W5Si3-type Cr5Si3 | DFT-HSE06 | ΔHf: -0.03 eV per atom; vs lab value: formation enthalpy -270 kJ/mol
tetragonal O5S2Sm2Ti2 (#139) | rVV10 | atomic volume: 15.8 Å^3/atom; vs lab value: volume 15.22 Å³/atom (diffraction)
Ag2VI3O11 (Pbca) | HSE06+D3 | theoretical min. direct gap: 2.53 eV
tetragonal NaInTe2 (sodium indium telluride) (#140) | SCAN | a-axis length: 8.339 Å | lattice constant c: 7.207 Å; vs lab value: a = 8.33, c = 7.27 Å
thorianite (O2Th) | HSEsol | a-axis length: 5.545 Å; vs lab value: a = 5.597 Å (cubic)
AlSb (aluminum antimonide), on the r2SCAN+D4 structure | DFT-r2SCAN (remark: of the electrons alone, at long wavelengths) | refr. index: 3.19 | birefringence: 0.000; vs lab value: refractive index 3.5 (at the band-gap photon energy)
mullite-type BiMn2O5 | rev-vdW-DF2 | atomic volume: 11.5 Å^3/atom; vs lab value: volume 11.59 Å³/atom (diffraction)
AlCV2 MAX phase (#194) | revPBE | ΔHf: -0.51 eV per atom; vs lab value: formation enthalpy -188.3 kJ/mol (298 K, from measured equilibrium temperature)